C6H11BrO2 (P21/c): theory against experiment

Volume: lab: 9.80 Å³/atom (200 K, diffraction) | calculated: r2SCAN+rVV10 9.11 Å³/atom